Simulation summary

Crystal & Symmetry & Case & Theory & Remark & Result & experimental value \\
\hline
NaNb6Te6Se2 & P-3 & - & r2SCAN+rVV10 & - & elongation of the equilibrium crystal habit 1.07; flatness of the Wulff construction 1; Wulff area ratio A_{hkl}/A_total for the dominant form 39 %; ⟨γ⟩_Wulff 0.82 J/m²; energy of formation for a particle 5 nanometres in size -0.550 eV/atom; sphericity of the equilibrium crystal shape 0.95 & - \\
Ge1 Hf2 O8 Zr1 & I-42m & - & HSE06 & - & calculated E_gap 6.04 eV & - \\
Cu9 Ni2 Y3 & Immm & - & r2SCAN & - & average volume per atom 15.2 A^3/atom & - \\
CrSi2-type TaGe2 (0001) & - & - & r2SCAN & on (0001), with the saddle 0.31 eV below the gas & ΔE‡_diss from H2(g) (r²SCAN) 0 eV & - \\
B1 Cu2 In1 S4 & I-42m & - & r2SCAN & - & magnetic moment 0.00 μB/atom & - \\
double perovskite Ca2MgTeO6 (10-1) & - & - & r2SCAN+rVV10 & - & surface energy σ 1.70 J/m² & - \\
SnGe7Te8 & R3m & - & HSE06 with spin-orbit coupling & - & HSE06 band gap reduction due to spin-orbit coupling 0.05 eV & - \\
Cr1 Fe1 O8 P2 & P2_1/m & - & r2SCAN+U & - & heat of formation -2.32 eV/atom & - \\
NaHf4N5 & I4/m & (001) surface & PET-MAD, on structures that it relaxed and DFT didn't & on (001), next to Hf and N & activation energy for dissociative chemisorption of H2(g) (ML potential energies and geometries) 0.52 eV; energy of the H2 dissociation transition state, optimised and evaluated with a machine-learned interatomic potential 0.52 eV; H2 dissociation final-state energy E_FS (adjacent fragments, ML potential energies and geometries) 0.08 eV & - \\
Bi1 Ge2 Te4 & C2/m & - & r2SCAN+rVV10 & - & compression modulus 40 GPa & - \\
HgPb26 & Fm-3m & (111) surface & r2SCAN & - & surface energy σ 0.29 J/m² & - \\
MgVO3 & Cmcm & (111) surface & the study of a molecule's splitting in DFT (r2SCAN, on a path from the gas that only a learned potential relaxed) & on (111) & H2O dissociation barrier starting from the gas-phase molecule at the DFT level used 0.00 eV & - \\
NbO(AsO4) & P4/n & - & G0W0 from r2SCAN (with r2SCAN's spin-orbit coupling added) & - & minimum vertical band gap from one-shot GW with spin-orbit coupling 5.69 eV; calculated G₀W₀+SOC gap difference E_g(direct) − E_g(fundamental) 0.21 eV & - \\
In2 Mg3 Se6 & R-3m & - & r2SCAN+rVV10 & - & average volume per atom 24.6 A^3/atom & - \\
orthorhombic CaZrO3 & Pnma & - & r2SCAN0 & - & magnetic moment 0.00 μB/atom & - \\
Ge2 K2 O5 & Cc & - & HSE06 & - & average volume per atom 17.2 A^3/atom & - \\
Heusler Co2VSi & - & - & r2SCAN & - & heat of formation -0.47 eV/atom & - \\
cubic BAs & F-43m & - & HSE06 & - & bulk modulus K at the HSE06 level 146 GPa; shear modulus (HSE06) 139 GPa; Young's modulus calculated with HSE06 317 GPa & bulk modulus = 148 GPa (zinc blende), shear modulus = 128 GPa (cubic), Young's modulus = 388 GPa (cubic, single crystal) \\
Ge1 Ni2 Sc1 (10-12) & P6_3/mmc & treated as non-magnetic & r2SCAN & - & workfunction 3.88 eV & - \\
Be1 O4 Zn3 & I-42m & - & r2SCAN, without spin-orbit coupling, over all directions & - & CBM effective mass 0.30 m_e & - \\
Au2 O1 & Pn-3m & - & r2SCAN & - & heat of formation 0.06 eV/atom & - \\
Ag1 B90 Hf44 & Cmmm & - & r2SCAN & - & magnetic moment 0.00 μB/atom & - \\
Al3 Hf2 Zn1 & R-3m & - & r2SCAN & - & magnetic moment 0.00 μB/atom & - \\
Rh1 Ru1 Sc2 & Fm-3m & - & r2SCAN & - & calculated E_gap 0.00 eV & - \\
SrAu3In3 & Pmmn & - & r2SCAN+rVV10 & - & heat of formation -0.55 eV/atom & - \\
Pt1 Se1 (121) & P4_2/m & - & r2SCAN+rVV10 & - & surface energy σ 1.13 J/m² & - \\
β-GeTe & - & - & rev-vdW-DF2 & - & calculated E_gap 0.37 eV & GeTe (amorphous): optical gap = 0.7 eV (amorphous) \\
Ag1 Cd1 In1 S3 (010) & Cm & - & HSE06, as a correction to r2SCAN+rVV10 & - & HSE06 ionization potential 6.07 eV; HSE06 electron affinity of the most stable surface 4.75 eV & - \\
4H-SiC & P63mc & start: r²SCAN & G0W0 from r2SCAN & - & smallest direct quasiparticle gap from G0W0 on top of r2SCAN 4.71 eV; energy difference between the lowest direct and fundamental quasiparticle gaps (G₀W₀, r²SCAN starting point) 1.24 eV & SiC (cubic, F-43m): smallest direct gap = 6.0 eV (300 K) \\
PdF2-type MgF2 & - & - & r2SCAN+rVV10 & - & ρ 3.48 g/cc; E_hull (compound itself excluded from the hull) 50 meV per atom; cohesive energy per atom 5.02 eV/atom & MgF2 (P42/mnm): density = 3.18 g/cm³ (Irtran-1), cohesive energy = 352 kcal/mol \\
hcp Cd & - & - & PBEsol & - & average volume per atom 20.9 A^3/atom & volume = 21.59 Å³/atom (diffraction) \\
In1 Mg1 Ni1 (012) & Fddd & treated as non-magnetic & r2SCAN & - & surface energy σ 1.08 J/m² & - \\